Formula & Space group & Case & expt. & Functional & Remark & Result \\
\hline
WMoRh₂ & I4/mmm & - & - & RPA@r2SCAN & - & enthalpy of formation -0.17 eV per atom \\
Te & Pm3̄m & - & - & RPA@r2SCAN & - & relative energy E_rel (reference: P3121 structure) 118.8 meV per atom \\
NiCuSb2 & P-3m1 & - & - & WC & - & enthalpy of formation -0.03 eV per atom \\
6H-CdI₂ & P3m1 & - & CdI2 (P63mc): smallest direct gap = 3.8 eV (at an unstated temperature, by optical reflectivity, on a single crystal) & DD-r2SCANH & - & theoretical minimum direct band gap 4.160 eV \\
Sr₂SeH₂ & I4/mmm & - & - & r2SCAN+D3(BJ) & - & wavenumber of the lowest-lying optical phonon at the Brillouin zone centre (negative if imaginary) 102.2 cm⁻¹; mean electronic dielectric constant ε_∞ 4.584; direction-averaged n(0) 2.141; double refraction (n_e − n_o) 0.003 \\
Cd₄MgBeS₂Se₄ & Cm & - & - & DFT-PBEsol & - & enthalpy of formation -0.72 eV per atom \\
CrNi₅ & Cmmm & cell parameters taken from WNi₅ & - & DFT (LDA) & - & net magnetic moment μ 0.26 μ_B/atom \\
SO₂ & P2₁2₁2₁ & +3% [001]/[010] shear strain & - & r2SCAN+D3(BJ) & - & wavenumber of the lowest-lying optical phonon at the Brillouin zone centre (negative if imaginary) 53.95 cm⁻¹ \\
HfNb₃C₄ & Pm3̄m & - & - & DFT-HSE06 & doubtful: it includes the strain energy of another functional's geometry & enthalpy of formation -0.77 eV per atom \\
HgSiSe & Pmn2₁ & - & - & DFT-HSE06 & doubtful: it relaxed to a cell whose proportions differ from the given one's by over 8% & wavenumber of the lowest-lying optical phonon at the Brillouin zone centre (negative if imaginary) 19.52 cm⁻¹ \\
CoI₃ & R3̄ & - & - & DFT (LDA) & - & wavenumber of the lowest-lying optical phonon at the Brillouin zone centre (negative if imaginary) 62.78 cm⁻¹ \\
W₂MoPt & Pmmm & - & - & DFT-HSE06 & - & theoretical E_g 0.00 eV \\
K3RbBeAs2 & R3m & on the lattice of K3RbBeP2 & - & r2SCAN+D3(BJ) & without LO-TO splitting & highest Γ-point phonon frequency 832 cm⁻¹ \\
MgPb₃Sn₂Te₆ & C2/m & under 2 GPa & - & DFT-PBEsol & - & V/N 30.2 Å³/atom \\
SrZn₂PbTeSe₃ & Pm & - & - & DFT-PBEsol & without LO-TO splitting & highest Γ-point phonon frequency 231 cm⁻¹ \\
Pb₅Se₄Te & R3̄m & -2% biaxial strain parallel to (0001) & - & HISS+SOC & - & energy difference ΔE with respect to the unstrained lattice 5.609 meV per atom; mean in-plane stress (negative in compression) -1.461 GPa \\